Calculated properties

Compound  Space group  Case  Functional  Remark  Result  experimental value
Zr3Ti2ZnSb3  P63/mcm  -  r2SCAN+rVV10  -  magnetic moment 0.0 μB per atom  -
LuBiS3  Pnma  -  r2SCAN+rVV10  -  bulk modulus 67 GPa  -
hexagonal calcium magnesium telluride (CaMg2Te3)  P63/mmc  -  derived from a search for surface states (r2SCAN+rVV10)  may differ on a face or cut of like energy  share of the crystal's semilocal gap that the face keeps 85 %  -
Ca2GaO2(BO3)  Ima2  -  hybrid DFT (HSE06)  -  calculated least direct gap 4.88 eV  -
LaAcN2  Pc  -  r2SCAN+rVV10  -  volume 20 Å³ per atom  -
monoclinic scandium molybdenum nitride (Sc4Mo12N21)  Cm  -  DFT-PBEsol  -  shear modulus 184 GPa; Young's modulus 457 GPa  -
orthorhombic Ba4La2Fe3GaO12F2  Pmma  -  r2SCAN+U  the magnetic order is undecided  largest atomic moment 3.91 μB; lead of parallel spins over the best other order -189 meV per magnetic atom  -
trigonal NaPr9Si6O24S2  P3  -  DFT (r2SCAN)  4f moments left out  magnetic moment 0.0 μB per atom  -
monoclinic SrSi4O9  P21  -  DFT (r2SCAN)  -  shear modulus 34 GPa; Young's modulus 82 GPa  -
trigonal lithium scandium oxide (Li3Sc4O5)  P-3m1  -  r2SCAN+rVV10  -  shear modulus 29 GPa; Young's modulus 77 GPa  -
monoclinic Nb-Ni-Sn compound Nb5Ni6Sn6  Cm  H_i  DFT (r2SCAN)  -  volume that one added H atom takes up 2.5 Å³; change of the cell's net moment with one H atom added 0.00 μB  -
monoclinic PdS2 (palladium disulfide)  C2/c  -  HSE06 with spin-orbit coupling  -  calculated band gap 1.1 eV  PdS2 (Pbca): band gap 0.7 eV
Sc16Cu15  Fm-3m  no spin  DFT (r2SCAN)  -  volume 17 Å³ per atom  -
monoclinic cesium gold gallium sulfide (CsAuGa2S4)  P2/m  (001)-oriented surface  r2SCAN+rVV10  -  ionization energy 4.7 eV  -
rhombohedral Re-Os-Ir compound ReOs3Ir3  R3m  -  DFT (r2SCAN)  -  magnetic moment 0.0 μB per atom  -
tetragonal rubidium barium oxide (RbBa4O4)  I4/mmm  -  DFT (r2SCAN)  the magnetic order is undecided  magnetic moment 0.0 μB per atom  -
cubic Sc-W-Ru compound ScWRu2  Fm-3m  -  DFT (r2SCAN)  -  bulk modulus 238 GPa  -
Ca2SeS  P63/mmc  -  evGW0 from r2SCAN  -  least direct gap by evGW0 5.24 eV  -
cubic Li-Ni-Al compound LiNi2Al  Fm-3m  (331)-oriented surface  DFT (r2SCAN)  -  surface energy 1.7 J/m²  -
orthorhombic magnesium cadmium zinc oxide (MgCdZn3O5)  Pna21  -  hybrid DFT (HSE06)  -  calculated band gap 2.5 eV  -
tetragonal zirconium telluride (Zr3Te2)  I4/mmm  (001)-oriented surface  DFT (LDA)  -  work function 4.3 eV  -
orthorhombic bismuth tin oxide (Bi3SnO7)  C2221  (110)-oriented surface  r2SCAN+rVV10  -  surface energy 0.7 J/m²  -
tetragonal titanium tungsten oxide (Ti2WO)  P4/nmm  -  DFT (r2SCAN)  -  density 9.44 g/cm³; energy above competing phases 92 meV/atom; cohesive energy 6.45 eV/atom; states at Fermi level 0.42 per eV per atom  -
hexagonal GaAlSeS  P63mc  -  the study of doping limits (r2SCAN+rVV10, against HSE06's band edges)  -  n-type doping limit below the conduction-band bottom -0.27 eV  -
monoclinic sodium scandium iridium telluride (Na3ScIr2Te6)  C2/m  -  r2SCAN+rVV10  -  density 6.70 g/cm³; energy above competing phases 100 meV/atom; cohesive energy 3.90 eV/atom  -
monoclinic KTl3V2Sb2O12  Pm  (010)-oriented surface  r2SCAN+rVV10  -  ionization energy 6.2 eV  -
rhombohedral cobalt palladium aluminum telluride (Co21PdAl17Te2)  R3m  -  DFT (r2SCAN)  -  density 6.86 g/cm³; energy above competing phases 53 meV/atom; cohesive energy 4.54 eV/atom; states at Fermi level 0.35 per eV per atom  -
Zr3In  I4/mmm  interstitial O  DFT (r2SCAN)  -  binding energy of one added O atom 5.29 eV; volume that one added O atom takes up 5.7 Å³; change of the cell's net moment with one O atom added 0.00 μB  -
spinel MnV2O4  -  -  SCAN, with faces that a learned potential relaxed and DFT didn't  -  formation energy of a 5 nm particle, from slabs that a learned potential relaxed and DFT didn't -2.357 eV per atom  -
trigonal indium tin niobium sulfide (InSnNb2S4)  P3m1  -  r2SCAN+rVV10  -  density 5.45 g/cm³; energy above competing phases 74 meV/atom; cohesive energy 4.96 eV/atom; states at Fermi level 0.44 per eV per atom  -
tetragonal Al2TeSe2  I41md  -  r2SCAN+rVV10  -  density 4.00 g/cm³; energy above competing phases -15 meV/atom; cohesive energy 3.93 eV/atom  -
Zn4Be3H4Te5  P1  -  r2SCANh  -  magnetic moment 0.0 μB per atom  -